crystal; space group; case; method; remark; volume [Å³/atom]; measured
Ba4SbI4Cl; Immm; -; HSE06; -; 47; -
AlB2-type WB2; P6/mmm; -; PET-MAD-S 1.6 (machine-learned potential); -; 9; volume 8.03 Å³/atom (diffraction)
rock-salt SrS; -; -; PBEsol; -; 27; volume 27.26 Å³/atom (diffraction)
C16 Zr2Ni; I4/mcm; -; EAM (force field); -; 18; volume 18.32 Å³/atom (diffraction)
Pb2CdS2Se; Cm; +1% biaxial strain in the (001) plane; SevenNet-l3i5 (machine-learned potential); -; 28; -
SrCaSnO4; Pmc21; -; rigid-ion Morse (force field); -; 14; -
La4Zn4As3P; Imm2; -; PET-OMat-S (machine-learned potential); -; 22; -
Cu4Ag4Ge; I4/mmm; -; MS-B86bl; -; 15; -
Cs2Cu2Cl2IBr; Amm2; +4.5% uniaxial strain along [001]; PBEsol; -; 31; -
AgAu5Ga2; I4/mmm; -; r2SCAN; -; 17; -
InAl3SbAs3; Pm; -; HSE06; -; 26; -
Na3Sr2CaAsSb2; Amm2; -; PBEsol+D3(BJ); -; 27; -
CaVO2; R-3m; -; LDA; "not the ground state; doubtful"; 10; -
Cu3Sn; I4/mmm; -; PBEsol; -; 14; Cu3Sn (Cmcm): volume 14.27 Å³/atom (293 K, diffraction)
EuLaZnIn; Imm2; -; PET-OMat-S (machine-learned potential); -; 29; -
GeSi5N8; F-43m; -1.6% uniaxial strain along [111]; HSE06; -; 8; -